Calculations on Cu₃TeS₃Cl (R3m, #160) with GW (G₀W₀@PBEsol) yield a calculated minimum vertical band gap of 1.279 eV. With PBE, we obtain for Y₂Si₂O₇ (P2₁/m, #11) (uniaxially strained by -2% along [100]) a calculated minimum vertical band gap of 5.607 eV. Calculations on HfSSe (R3m, #160) with HSE06@PBE yield a calculated minimum vertical band gap of 1.877 eV. With PBE, we obtain for vacancy-ordered double perovskite Cs₂PbCl₆ (at a pressure of 6 GPa) a calculated minimum vertical band gap of 0.824 eV. With r2SCAN, we obtain for Cd₈Se₃Te₅ (Pm, #6) (ordered, space group Pm, 46% unlike pairs) a calculated minimum vertical band gap of 0.738 eV. Experimentally, AlN (P63mc) has a band gap of 6.28 eV (hexagonal, 0 K). Calculations on wurtzite AlN (P6₃mc, #186) with PBEsol0 yield a calculated minimum vertical band gap of 6.325 eV. Calculations on GaAlSb2 (R3m) with PBEsol yield a calculated minimum vertical band gap of 0.277 eV. With GW (G₀W₀@PBE), we obtain for MgCdZnO₃ (Imm2, #44) (uniaxially strained by +3% along [100]) a calculated minimum vertical band gap of 1.743 eV. Experiment gives unstrained AlSb (zincblende, F-43m) a smallest direct gap of 2.3 eV (295 K, critical point E0, electroreflectance). Calculations on AlSb (F4̄3m, #216) (uniaxially strained by +1.5% along [001]) with B3LYP yield a calculated minimum vertical band gap of 2.844 eV. When GeS (Pnma) is measured, the smallest direct gap is 1.6 eV (single crystal, room-temperature absorption). Calculations on orthorhombic GeS (Pnma) with rVV10 yield a calculated minimum vertical band gap of 1.346 eV. Calculations on SnSiO₄ (Cmmm, #65) with PW91 yield a calculated minimum vertical band gap of 1.936 eV. As measured, unstrained SnO2 (P42/mnm) has a band gap of 3.5 eV (approximate). Calculations on SnO2 (P42/nmc) (on the lattice of ZrO2) with GW (G₀W₀@LDA) yield a calculated minimum vertical band gap of 2.250 eV.